Calculations on hexagonal Sc3CoAl3Ge2 [No. 189] (+1% biaxial strain in the (10-10) plane) with hybrid DFT (HSE06) yield a cell volume per atom of 17.0 Å³/atom.
With hybrid DFT (HSE06), we obtain for orthorhombic Ga6P2As3Sb [No. 25] (on the lattice of In6P2As3Sb) a theoretical Eg of 0.00 eV.
Calculations on tetragonal In2BiAs [No. 122] with DFT (LDA) yield a formation energy per atom of -0.07 eV per atom.
Calculations on TaNb4 [I4/mmm] (on the lattice of TaMo4) with DFT (LDA) yield a theoretical Eg of 0.00 eV.
Calculations on C40 CrSi2 (-1.2% uniaxial strain along [0001]) with hybrid DFT (HSE06) yield a theoretical min. direct gap of 1.441 eV. Experiment gives unstrained CrSi2 (P6222) a smallest direct gap of 0.67 eV (optical absorption).
With DFT (r2SCAN), we obtain for stannite Cu2ZnSiS4 a lattice constant a of 5.225 Å, a cell length c of 10.48 Å, a mass density of 4.047 g/cm³ and an average distance from each atom to its closest neighbor of 2.210 Å. In the lab, Cu2ZnSiS4 (orthorhombic wurtz-stannite, Pmn21) shows a density of 3.94 g/cm³ (observed).
With DFT (PBEsol), we obtain for trigonal ordered Sc0.25In0.375Ga0.375N [No. 156] a CBM effective mass of 0.16 m_0.
Calculations on cubic Ba3MgTe4 [No. 221] with CAM-B3LYP yield a theoretical Eg of 2.56 eV.
Calculations on trigonal Ti4CP2N [No. 164] with r²SCAN+SOC yield a formation energy per atom of -1.37 eV per atom.
Calculations on hexagonal Ti6HfAl [No. 187] (+0.5% biaxial strain in the (0001) plane) with DFT (r2SCAN) yield a lattice constant a of 5.939 Å, a cell length c of 4.668 Å, a mass density of 5.737 g/cm³, an average distance from each atom to its closest neighbor of 2.892 Å, a minimum first-shell distance around Al of 2.885 Å and a maximum distance from Al to its first-shell neighbors of 2.970 Å.
Calculations on rhombohedral Y2CS [No. 166] with vdW-DF3-opt1 yield a density of states within about 0.4 eV of the Fermi energy of 0.192 states/eV per atom.
Calculations on orthorhombic SrCaPd2Zn [No. 44] with DFT (PBEsol) yield a cell volume per atom of 22.0 Å³/atom.
Calculations on cubic ZnCd2 [No. 225] with optB88-vdW yield a polycrystalline P-wave velocity of 2.871 km s⁻¹, an isotropic aggregate VS of 1.282 km s⁻¹ and a Debye temperature (elastic) of 152.6 K.
Calculations on NaLi2Sb [R3m] with hybrid DFT (HSE06) yield a theoretical Eg of 1.12 eV.
With PBEsol+D3(BJ), we obtain for hexagonal ZnS [No. 186] (at 2.5 GPa) a theoretical Eg of 2.14 eV. Experimentally, ZnS (sphalerite, F-43m) at ambient pressure has a band gap of 3.6 eV.
Calculations on ZnBiI [Cmcm] with DFT (LDA) (remark: without LO-TO splitting) yield a highest-frequency Γ mode without LO–TO splitting of 199 cm-1.
Calculations on orthorhombic CaCuZn [No. 74] with DFT (LDA) yield a cell volume per atom of 17.1 Å³/atom.
Calculations on trigonal TiPt3S8 [No. 164] with HSE06+D3(BJ) yield a theoretical min. direct gap of 0.456 eV.
Calculations on Pb3Zn2Te5 [I-4m2] with r²SCAN+rVV10 yield a formation energy per atom of -0.26 eV per atom.
With AK13, we obtain for tetragonal ZrGeO4 [No. 119] a directionally averaged hole effective mass (harmonic mean) of 4.607 m_0.
Calculations on tetragonal YTaO4 [No. 119] with SCAN yield a cell volume per atom of 14.6 Å³/atom. Experimentally, YTaO4 (P2/c) has a volume of 12.22 Å³/atom (diffraction).
With revTPSS, we obtain for chalcopyrite CdSnSb2 (remark: doubtful: it includes the strain energy of another functional's geometry) a formation energy per atom of 0.03 eV per atom.
Calculations on NbRh5 [Cmmm] (+2.4% biaxial strain in the (001) plane) with r²SCAN+SOC yield a cell volume per atom of 14.6 Å³/atom.
With rSCAN, we obtain for cubic MnRhPtGa [No. 216] (on the lattice of MnRhPtAl) a theoretical Eg of 0.00 eV.
With DFT (PBEsol), we obtain for Co2P2SeS [P21] (remark: doubtful) a directionally averaged hole effective mass (harmonic mean) of 0.430 m_0.
Calculations on tetragonal MnFe2Al3 [No. 123] with SOGGA yield a total magnetic moment per atom of 0.54 μ_B/atom.
Calculations on orthorhombic CsBeBr2Cl [No. 36] with MS2 (remark: doubtful: it includes the strain energy of another functional's geometry) yield an alloy formation enthalpy from the Cmc21 parent compounds CsBeCl3 and CsBeBr3 of 1.389 meV per atom.
Calculations on Pt2ZrS4Te2 [P3m1] with rVV10 yield a lowest Γ-point phonon frequency excluding acoustic modes (imaginary reported as negative) of 24.78 cm-1.
Calculations on hexagonal LiCaP [No. 194] with hybrid DFT (HSE06) yield a cell volume per atom of 19.2 Å³/atom.
With mBEEF, we obtain for tetragonal Ti3RuAl2 [No. 123] a density of states within about 0.4 eV of the Fermi energy of 0.807 states/eV per atom.
Calculations on orthorhombic Rb2PdOSe [No. 44] (+1.8% shear strain between [010] and [001]) with hybrid DFT (HSE06) yield an average distance from each atom to its closest neighbor of 2.488 Å, a minimum first-shell distance around Pd of 2.169 Å and a maximum distance from Pd to its first-shell neighbors of 2.403 Å.
Calculations on orthorhombic Rb2TlPO4 [No. 44] with MACE-MPA-0 (machine-learned potential) yield a lowest Γ-point phonon frequency excluding acoustic modes (imaginary reported as negative) of 18.15 cm-1.